{"compound": "Ti3Pb2SrO9", "space_group": "Pm", "system": "neutral vacancy on the O sublattice (site 6 of 9), periodic cell with 30 atoms", "method": "evGW0@r2SCAN", "remark": "doubtful", "calculated maximum gap around the Fermi energy [eV]": 2.300}
{"compound": "pyrite-type PdN2", "space_group": "Pa-3", "system": "Na-for-Pd substitution, 1-in-8 replacement", "method": "WC", "calculated maximum gap around the Fermi energy [eV]": 0.348, "calculated energy of the lowest unoccupied state relative to the highest occupied state [eV]": 0.000}
{"compound": "VTe2H", "space_group": "R3m", "system": "Nb substituting for V, 1 in 13", "method": "rev-vdW-DF2", "calculated maximum gap around the Fermi energy [eV]": 0.695, "calculated energy of the lowest unoccupied state relative to the highest occupied state [eV]": 0.695}
{"compound": "CaIrO3-type MgGeO3", "system": "Ru-for-Ge substitution, 1-in-6 replacement", "experiment": "undoped MgGeO3 (Pbca): optical gap = 5.68 eV (polycrystal, 295 K, diffuse reflectance)", "method": "DFT (PBEsol)", "remark": "doubtful", "calculated maximum gap around the Fermi energy [eV]": 0.944}
{"compound": "Al2Ga3In3P8", "space_group": "Pm", "system": "neutral In on the Al site (site 2 of 2), periodic cell with 32 atoms", "method": "GW (G0W0@r2SCAN)", "calculated maximum gap around the Fermi energy [eV]": 1.954, "calculated energy of the lowest unoccupied state relative to the highest occupied state [eV]": 1.954}
{"compound": "B20 RuGe", "space_group": "P213", "system": "Li substituting for Ru, 12.5% Li", "experiment": "undoped RuGe (B20 cubic, P213): band gap = 0.15 eV (ceramic, electrical resistivity)", "method": "hybrid DFT (HSE06)", "calculated maximum gap around the Fermi energy [eV]": 0.258, "calculated energy of the lowest unoccupied state relative to the highest occupied state [eV]": 0.000}
{"compound": "TaMg2N3", "space_group": "C2/m", "system": "Zr-for-Ta substitution, 1-in-6 replacement", "method": "optB86b-vdW", "calculated maximum gap around the Fermi energy [eV]": 1.323, "calculated energy of the lowest unoccupied state relative to the highest occupied state [eV]": 0.000}
{"compound": "GaIn3As4", "space_group": "P3m1", "system": "neutral vacancy on the In sublattice (site 2 of 3), periodic cell with 32 atoms", "experiment": "undoped In0.75Ga0.25As (alloy, F-43m): band gap = 0.57 eV (12 K, band-to-band photoluminescence peak)", "method": "hybrid DFT (HSE06)", "calculated maximum gap around the Fermi energy [eV]": 0.263, "calculated energy of the lowest unoccupied state relative to the highest occupied state [eV]": 0.000}